DFT results

Compound; Space group; Case; Theory; Mean atomic volume [Å³ per atom]; lab value
GaIn2P2As; P3m1, no. 156; -; MACE-MPA-0 (machine-learned potential); 26; -
SnGe; F-43m; -; SevenNet-0 (machine-learned potential); 30; -
B2 RuZr; -; -; PBE; 17; volume = 17.21 Å³/atom (diffraction)
Pb6SSe4Te; P-6m2, no. 187; -; MACE-MPA-0 (machine-learned potential); 38; -
RbIF2; R-3m; -; SevenNet-0 (machine-learned potential); 26; -
Mg4CdO5; I4/m; -; MACE-MPA-0 (machine-learned potential); 11; -
Co4FePt3; I4/mmm; +1% biaxial strain in the (001) plane; PET-OMat-S (machine-learned potential); 13; -
InGaN2; P3m1; -; r2SCAN; 14; -